Computed values

MgWO4 (magnesium tungstate) [C2]
functional: r2SCANh
theoretical band gap: 4.2 eV
experimental value: MgWO4 (wolframite, monoclinic, P2/c): band gap = 4.06 eV

InAsS3 [Cmc21]
functional: DD-r2SCANH with spin-orbit coupling
theoretical band gap: 1.6 eV